Calculated properties

We ran DFT (PBEsol) on Mn₂CoInN [P4/mmm] (+2% biaxial strain in the (001) plane, other dimensions held) (remark: doubtful) and found that its strain energy is 14.18 meV atom⁻¹.

When ZrS₂ [P6₃mc] is calculated with DFT (LDA), the compression modulus is 45 GPa. Experimentally, ZrS2 (P-3m1) has a bulk modulus of 32.7 GPa (powder, synchrotron XRD without pressure medium).

When HfMoSiC₃ [P3m1] is calculated with DFT (r2SCAN), the calculated density is 7.208 g/cc, the mean nearest-neighbor separation is 1.984 Å, the cell length a is 3.367 Å, the lattice parameter c is 15.88 Å and the average distance from the Hf site to its 4 nearest neighbors is 2.127 Å.

When TiCu6Al6 [Immm] is calculated with EAM (force field), the compression modulus is 86 GPa.

We ran PBEsol+DMFT on TiRe2S4Se2 [P3m1] and found that its largest long-lived d-shell local moment in the paramagnetic state is 0.063 Bohr magnetons, its max. d-shell μ_inst is 1.496 Bohr magnetons and its quasi-particle mass in units of the bare band mass is 1.023.

We ran PET-OMat-S+D3(BJ) (machine-learned potential) on Ga₂PAs [R3̄m] and found that its VRH shear modulus G is 40.05 GPa, its modulus of elasticity (Hill average) is 100.2 GPa, its elastic modulus C11 is 123.9 GPa, its elastic modulus C12 is 40.07 GPa, its elastic modulus C13 is 30.63 GPa and its elastic modulus C33 is 153.6 GPa.

We ran MACE-MPA-0 (machine-learned potential) on Cu₃AsSeS₃ [Aem2] and found that its compression modulus is 60 GPa.

We ran DFT (r2SCAN) on CoNiSi [Pnma] (at 15 GPa) and found that its cell length a is 4.802 Å, its cell length b is 3.600 Å, its lattice parameter c is 6.873 Å, its calculated density is 8.147 g/cc, its mean nearest-neighbor separation is 2.249 Å and its shortest Co–neighbor distance in the first coordination shell is 2.257 Å. Experimentally, CoNiSi (Pnma) has a = 4.964 Å (powder, Guinier X-ray diffraction, on the paper's own axes).